crystal & space group & case & method & remark & result & experimental value \\
\hline
Pd & - & - & revPBE & - & density of states within about 0.2 eV of the Fermi energy 2.108 states/eV per atom; average electron speed at the Fermi level 2.936 10⁵ m/s; Drude ħω_p (rms average over x, y and z) 7.432 eV; orientationally averaged ρλ figure of merit 4.142 10⁻¹⁶ Ω m² & plasma energy = 5.46 eV (Drude fit by eye to infrared optical constants) \\
hexagonal close-packed Li & - & - & DFT (r2SCAN) & doubtful & density of states within about 0.2 eV of the Fermi energy 0.446 states/eV per atom; average electron speed at the Fermi level 8.315 10⁵ m/s & - \\
TiSi2C2Sn & P3m1 & at 2 GPa & DFT (PBEsol) & - & density of states within about 0.2 eV of the Fermi energy 0.429 states/eV per atom; highest spin moment of any atom 0.203 Bohr magnetons & - \\
CaCd2S3 & Cmmm & - & DFT (PBEsol) & - & density of states within about 0.2 eV of the Fermi energy 0.181 states/eV per atom & - \\
L12 ScAl3 & Pm-3m & on the lattice of ScGa3 & DFT (LDA) & - & density of states within about 0.2 eV of the Fermi energy 0.290 states/eV per atom & - \\
tetragonal NbW$_{3}$ & P4/mmm, #123 & - & DFT (PBEsol) & - & density of states within about 0.2 eV of the Fermi energy 0.378 states/eV per atom; average electron speed at the Fermi level 8.031 10⁵ m/s & - \\
NbC & P63/mmc & - & DFT (PBE) & - & density of states within about 0.2 eV of the Fermi energy 0.467 states/eV per atom; average electron speed at the Fermi level 5.775 10⁵ m/s & - \\
trigonal SrCu$_{2}$As$_{2}$ & P$\bar{3}$m1, #164 & +2.4% biaxial strain parallel to (0001), zero out-of-plane strain & optB88-vdW & - & density of states within about 0.2 eV of the Fermi energy 0.747 states/eV per atom & - \\
tetragonal ScGaN$_{2}$ & P4/mmm, #123 & with the lattice vectors of ScInN$_{2}$ & DFT (PBE) & doubtful & density of states within about 0.2 eV of the Fermi energy 0.062 states/eV per atom & - \\
Ta4VN5 & P-6m2 & +1.6% biaxial strain in the (0001) plane & WC & - & density of states within about 0.2 eV of the Fermi energy 0.084 states/eV per atom & - \\
tetragonal CdNiPCl & I$\bar{4}$m2, #119 & with the lattice vectors of MgNiPCl & DFT (PBE) & - & density of states within about 0.2 eV of the Fermi energy 0.632 states/eV per atom & - \\
rocksalt AlP & - & - & RPBE & - & density of states within about 0.2 eV of the Fermi energy 0.331 states/eV per atom; average electron speed at the Fermi level 6.411 10⁵ m/s & - \\
rhombohedral Nb$_{2}$CN & R$\bar{3}$m, #166 & biaxially strained by +0.5% in the (10$\bar{1}$0) plane & DFT (PBE) & - & density of states within about 0.2 eV of the Fermi energy 0.314 states/eV per atom; average electron speed at the Fermi level 7.357 10⁵ m/s & - \\
Hf4Al3 & P6/mmm & - & DFT (PBEsol) & - & density of states within about 0.2 eV of the Fermi energy 0.429 states/eV per atom & - \\
Sn & P63/mmc & - & DFT (PBEsol) & doubtful & density of states within about 0.2 eV of the Fermi energy 0.064 states/eV per atom & - \\
cubic TaNb & Pm$\bar{3}$m, #221 & with the lattice vectors of TaW & DFT (PBEsol) & - & density of states within about 0.2 eV of the Fermi energy 1.307 states/eV per atom; average electron speed at the Fermi level 6.100 10⁵ m/s; Hill-averaged shear modulus G$_{H}$ 61.33 GPa; polycrystalline Young's modulus (Hill) 169.8 GPa; elastic tensor component C$_{11}$ 341.1 GPa; elastic tensor component C$_{12}$ 197.1 GPa & - \\
monoclinic VPtTe$_{4}$ & P2/m, #10 & [100]–[010] shear strain: +4.5% & PBE+D3(BJ) & - & density of states within about 0.2 eV of the Fermi energy 0.589 states/eV per atom; near-E$_{F}$ spin polarization 45.89 %; highest spin moment of any atom 1.610 Bohr magnetons; strain energy per atom 4.670 meV atom⁻¹; shearing stress (τ) 1.355 GPa & - \\
PtCuAl3 & P-3m1 & - & revPBE & - & density of states within about 0.2 eV of the Fermi energy 0.173 states/eV per atom & - \\
rhombohedral Cr$_{3}$MnSi$_{4}$ & R3, #146 & biaxially strained by -1.6% in the (0001) plane & LAK & - & density of states within about 0.2 eV of the Fermi energy 0.503 states/eV per atom; near-E$_{F}$ spin polarization 25.77 % & - \\
TaSe$_{2}$ & - & free-standing 2D crystal, uniaxial Δa/a$_{0}$ = +1.5%, with a the shortest lattice vector & DFT (LDA) & - & density of states within about 0.2 eV of the Fermi energy 0.787 states/eV per atom; strain energy per atom 2.008 meV atom⁻¹; uniaxial stress as force per unit width (positive for tension) 1.317 N/m & - \\
cubic InAlO$_{3}$ & Pm$\bar{3}$m, #221 & - & DFT (r2SCAN) & - & density of states within about 0.2 eV of the Fermi energy 0.164 states/eV per atom; Hill-averaged shear modulus G$_{H}$ 103.0 GPa; polycrystalline Young's modulus (Hill) 265.3 GPa; elastic tensor component C$_{11}$ 326.0 GPa; elastic tensor component C$_{12}$ 150.3 GPa; elastic tensor component C$_{44}$ 114.4 GPa & - \\
Ti4HgPbC2 & P-6m2 & +1% biaxial strain in the (11-20) plane & DFT (PBEsol) & - & density of states within about 0.2 eV of the Fermi energy 0.416 states/eV per atom; strain energy per atom 2.676 meV atom⁻¹; half-trace of the in-plane stress tensor (compression negative) 2.855 GPa & - \\
orthorhombic Sn$_{2}$SeTe & Pmn2$_{1}$, #31 & with the lattice vectors of Ge$_{2}$SeTe & DFT (r2SCAN) & - & density of states within about 0.2 eV of the Fermi energy 0.058 states/eV per atom & - \\
monoclinic MoCrSe$_{6}$ & Pm, #6 & at 1.5 GPa & DFT (r2SCAN) & doubtful & density of states within about 0.2 eV of the Fermi energy 0.240 states/eV per atom & - \\
orthorhombic GaBPSb & Pmm2, #25 & - & rSCAN & - & density of states within about 0.2 eV of the Fermi energy 0.361 states/eV per atom; average electron speed at the Fermi level 7.202 10⁵ m/s & - \\
orthorhombic NbMoGe$_{2}$Si$_{2}$ & F222, #22 & - & DFT (PBE) & - & density of states within about 0.2 eV of the Fermi energy 0.475 states/eV per atom & - \\
B2 NbRu & Pm$\bar{3}$m, #221 & - & AM05+SOC & - & density of states within about 0.2 eV of the Fermi energy 1.609 states/eV per atom; average electron speed at the Fermi level 3.256 10⁵ m/s & - \\
ZrTaSiN & R3m & on the lattice of ZrVSiN & DFT (r2SCAN) & - & density of states within about 0.2 eV of the Fermi energy 0.434 states/eV per atom; average electron speed at the Fermi level 4.700 10⁵ m/s & - \\
monoclinic In$_{3}$AuSn & Cm, #8 & with the lattice vectors of In$_{3}$CuSn & DFT (PBE) & doubtful: the k-mesh, or the interpolation on it, may be too coarse & density of states within about 0.2 eV of the Fermi energy 0.355 states/eV per atom & - \\
orthorhombic BiSbS$_{3}$ & Immm, #71 & - & DFT (LDA) & doubtful: it relaxed to a cell whose proportions differ from the given one's by over 8% & density of states within about 0.2 eV of the Fermi energy 0.376 states/eV per atom & - \\
trigonal VSn$_{2}$S$_{3}$Se$_{3}$ & P3m1, #156 & - & revPBE & - & density of states within about 0.2 eV of the Fermi energy 0.366 states/eV per atom; near-E$_{F}$ spin polarization 80.00 %; highest spin moment of any atom 1.311 Bohr magnetons & - \\
monoclinic Sn$_{6}$PbSi$_{3}$ & Cm, #8 & uniaxial strain ε = -1.5% along [100] & DFT (PBEsol) & - & density of states within about 0.2 eV of the Fermi energy 0.043 states/eV per atom; strain energy per atom 1.696 meV atom⁻¹; tension-positive uniaxial stress -1.210 GPa & - \\